{"compound": "Cd4ZnS5", "space_group": "R3m", "method": "r2SCAN meta-GGA", "volume per atom [Å3/atom]": 24.2}
{"compound": "Sc3Te4", "space_group": "No. 220", "method": "r2SCAN meta-GGA", "volume per atom [Å3/atom]": 26.6}
{"compound": "Fe7PtN2", "space_group": "Fm-3m", "method": "r2SCAN meta-GGA", "volume per atom [Å3/atom]": 11.2}
{"compound": "Cu3La3Sb4", "space_group": "No. 220", "method": "HSE06 hybrid DFT", "volume per atom [Å3/atom]": 24.1}
{"compound": "ScBiSe3", "space_group": "No. 62", "method": "r²SCAN+rVV10", "volume per atom [Å3/atom]": 26.5}
{"compound": "NiAs2O6", "space_group": "No. 162", "method": "r²SCAN+U", "volume per atom [Å3/atom]": 9.8}
{"compound": "TiHfC2", "space_group": "No. 166", "method": "r²SCAN+rVV10", "volume per atom [Å3/atom]": 11.3}
{"compound": "BaSeF", "space_group": "No. 64", "method": "r2SCAN meta-GGA", "volume per atom [Å3/atom]": 25.6}
{"compound": "Cd3CaO4", "space_group": "No. 65", "method": "r2SCAN meta-GGA", "volume per atom [Å3/atom]": 13.2}
{"compound": "ZrHf2Si2", "space_group": "No. 65", "method": "r2SCAN meta-GGA", "volume per atom [Å3/atom]": 18.2}
{"compound": "24R-SiC", "space_group": "R3m", "method": "r²SCAN+rVV10", "volume per atom [Å3/atom]": 10.3, "observed": "volume 10.37 Å³/atom (24-layer polytype, diffraction)"}
{"compound": "BiSbS3", "space_group": "No. 62", "method": "HSE06+D3", "volume per atom [Å3/atom]": 23.3}
{"compound": "Sc3AlO6", "space_group": "Cmc21", "method": "r2SCAN meta-GGA", "volume per atom [Å3/atom]": 10.9}
{"compound": "Nb3N2", "space_group": "Immm", "method": "r2SCAN meta-GGA", "volume per atom [Å3/atom]": 12.4}
{"compound": "Zn4MgS5", "space_group": "No. 36", "method": "r2SCAN meta-GGA", "volume per atom [Å3/atom]": 20.2}
{"compound": "Sb3AsTe6", "space_group": "No. 11", "method": "r²SCAN+D4", "volume per atom [Å3/atom]": 34.0}
{"compound": "NaGeTe2", "space_group": "No. 2", "method": "r2SCAN meta-GGA", "volume per atom [Å3/atom]": 33.4}
{"compound": "NbLaSi", "space_group": "No. 129", "method": "vdW-DF-cx", "volume per atom [Å3/atom]": 22.3}
{"compound": "Cu3Pt4La2", "space_group": "No. 64", "method": "r2SCAN meta-GGA", "volume per atom [Å3/atom]": 18.0}
{"compound": "DyAlO3", "space_group": "Pnma", "method": "r2SCAN meta-GGA", "volume per atom [Å3/atom]": 10.1}
{"compound": "FeTiSbO6", "space_group": "P42nm", "method": "r²SCAN+U+rVV10", "volume per atom [Å3/atom]": 10.8}
{"compound": "Al4SiC4", "space_group": "No. 62", "method": "r²SCAN+rVV10", "volume per atom [Å3/atom]": 11.1, "observed": "Al4SiC4 (P63mc): volume 11.20 Å³/atom (298 K, diffraction)"}
{"compound": "Mo2FeAgO8", "space_group": "No. 13", "method": "r²SCAN+U", "volume per atom [Å3/atom]": 11.9}
{"compound": "Al6AgLa", "space_group": "No. 123", "method": "r2SCAN meta-GGA", "volume per atom [Å3/atom]": 20.3}